First-principles data

ordered Sn₀.₅Ge₀.₅S₀.₅Te₀.₅ in R3m / PBEsol / bulk modulus B 43 GPa
Al / PBEsol / bulk modulus B 83 GPa; vs observed: bulk modulus = 70 GPa (approximate)
Y₃AlO₆ in R3 / MACE-MPA-0 (machine-learned potential) / bulk modulus B 151 GPa
WRuN₂ in P6₃/mmc / PET-OMat-S (machine-learned potential) / bulk modulus B 284 GPa
Heusler LiPd₂Si / r2SCAN / bulk modulus B 152 GPa
ZrWN₂ in P3̄m1 / PBEsol / bulk modulus B 318 GPa
ordered Sr₀.₅Ca₀.₅Te in P4/mmm / rVV10 / bulk modulus B 37 GPa
Ir / AM05 / bulk modulus B 394 GPa; vs observed: bulk modulus = 355 GPa (fcc)
VGeSi in I4mm / SevenNet-0 (machine-learned potential) / bulk modulus B 170 GPa
YHfZr₂ in P3m1 / MACE-MPA-0 (machine-learned potential) / bulk modulus B 84 GPa
Ba2HfZrO6 in P4/mmm / r2SCAN / bulk modulus B 167 GPa
TlPb in R3̄m / PBE / bulk modulus B 34 GPa
Ba₂ScNbO₆ in P4/mmm / PET-OMat-S (machine-learned potential) / bulk modulus B 138 GPa
YPdBi in F-43m, on the lattice of YNiBi / PBEsol / bulk modulus B 144 GPa
W₄Ta₃ in C2/m / EAM (force field) / bulk modulus B 256 GPa
TiNbN2 in Imma / MACE-MPA-0 (machine-learned potential) / bulk modulus B 283 GPa
Rb₄PtPd in R3̄m / PET-OMat-S (machine-learned potential) / bulk modulus B 12 GPa
ordered AlP₀.₂As₀.₈ in R3m / PET-OMat-S (machine-learned potential) / bulk modulus B 70 GPa
TaNb2PO10 in P-4 / PET-OMat-S+D3(BJ) (machine-learned potential) / bulk modulus B 49 GPa
ScNaInHg in P4/nmm / PBE / bulk modulus B 49 GPa
Ga₆N₅As in Cm / PET-OMat-S (machine-learned potential) / bulk modulus B 129 GPa
ordered InTe₀.₂₅Se₀.₂₅S₀.₅ in P3m1 / PET-OMAD-S+D3(BJ) (machine-learned potential) / bulk modulus B 35 GPa
CdSnO₃ in R32 / MACE-MPA-0+D3(BJ) (machine-learned potential) / bulk modulus B 147 GPa; vs observed: CdSnO3 (phase not stated): bulk modulus = 185 GPa
GaSb / PBEsol / bulk modulus B 51 GPa; vs observed: bulk modulus = 57 GPa